We ran B3PW91 on ordered Sc0.5In0.5N in Pmn21 (uniaxial [001] strain of +0.8%) and found that its computed smallest valence-to-conduction band gap at the same k-point is 2.889 eV.
We ran PBE0@PBE on ordered Ga0.5Al0.5N in P4/mmm ((001) biaxial strain, ε = -0.8%) and found that its computed smallest valence-to-conduction band gap at the same k-point is 4.262 eV.
When Ca3HgO4 in P4/mmm is calculated with HSE06@PBE, the computed smallest valence-to-conduction band gap at the same k-point is 2.340 eV.
When ordered Sn0.5Si0.5O2 in P21 is calculated with DFT-PBE, the computed smallest valence-to-conduction band gap at the same k-point is 3.022 eV.
We ran PBE0 on PbTiO3 in Amm2 ((001) biaxial strain, ε = +2%) and found that its computed smallest valence-to-conduction band gap at the same k-point is 4.358 eV.
When In6MoO12 in R-3 is calculated with PBEsol+U, the computed smallest valence-to-conduction band gap at the same k-point is 2.153 eV.
When ZnZrO2Br2 in P4mm is calculated with PBE+D3(BJ), the computed smallest valence-to-conduction band gap at the same k-point is 1.612 eV.
We ran HSE06@PBE on LaTaN2O in Fmmm (-1% uniaxial strain along [010]) and found that its computed smallest valence-to-conduction band gap at the same k-point is 1.912 eV. In the lab, unstrained LaTaN2O (alloy, Imma) shows a band gap of 2.0 eV (optical measurement).
We ran HSE06@PBE on PbCdSe2 in P3m1 and found that its computed smallest valence-to-conduction band gap at the same k-point is 2.199 eV.
We ran DFT-HSE06 on SnGeSSe3 in P3m1 and found that its computed smallest valence-to-conduction band gap at the same k-point is 1.143 eV.
We ran SCAN on α-GeTe (uniaxial [11-20] strain of +1.5%) and found that its computed smallest valence-to-conduction band gap at the same k-point is 0.487 eV.
When BaZnF4 in Cmc21 (+0.5% uniaxial strain along [100]) is calculated with HSE06@PBE, the computed smallest valence-to-conduction band gap at the same k-point is 7.139 eV.
When SrCd3F8 in Pm-3m (at p = 8 GPa) is calculated with HSE06@PBE, the computed smallest valence-to-conduction band gap at the same k-point is 5.903 eV.
We ran DFT-PBE on In2ScGa2AlN6 in Cm (uniaxial [001] strain of -0.5%) and found that its computed smallest valence-to-conduction band gap at the same k-point is 1.490 eV.
We ran rev-vdW-DF2 on ordered In0.25Ga0.75Se in P3m1 and found that its computed smallest valence-to-conduction band gap at the same k-point is 0.436 eV.
We ran HSE06@PBE on ordered Ge0.25Si0.75 in R3 and found that its computed smallest valence-to-conduction band gap at the same k-point is 1.358 eV.
We ran HSE06@PBE on ordered HfS1.2Se0.8 in P3m1 and found that its computed smallest valence-to-conduction band gap at the same k-point is 1.902 eV.
When GaBAs2 in R3m is calculated with revTPSS, the computed smallest valence-to-conduction band gap at the same k-point is 0.268 eV.
We ran DFT-PBE on Cd2SeSO8 in Pm (+2% biaxial strain in the (001) plane, other dimensions held) and found that its computed smallest valence-to-conduction band gap at the same k-point is 2.236 eV.
We ran HSE06@PBE on Na3LiS4 in P-3m1 (-2.4% biaxial strain in the (0001) plane) and found that its computed smallest valence-to-conduction band gap at the same k-point is 2.271 eV.
We ran HSE06@PBE on Al3B5N8 in Pmm2 (at 2 GPa) and found that its computed smallest valence-to-conduction band gap at the same k-point is 4.303 eV.
When cryolite-type Na3InF6 is calculated with DFT-HSE06, the computed smallest valence-to-conduction band gap at the same k-point is 7.546 eV.
When a 2D form of SnO2 (uniaxially strained in-plane by +1%, normal to a shortest lattice vector) is calculated with DFT-HSE06, the computed smallest valence-to-conduction band gap at the same k-point is 4.940 eV.
When Te2Ta2S9 in Fdd2 is calculated with DFT-PBEsol, the computed smallest valence-to-conduction band gap at the same k-point is 0.942 eV.